Ba2UCuO6 (I4/mmm): calculated and measured properties

Lattice constant c: lab: 8.842 Å | calculated: DFT-PBEsol 8.869 Å
Lattice constant a: lab: 5.785 Å | calculated: DFT-PBEsol 5.726 Å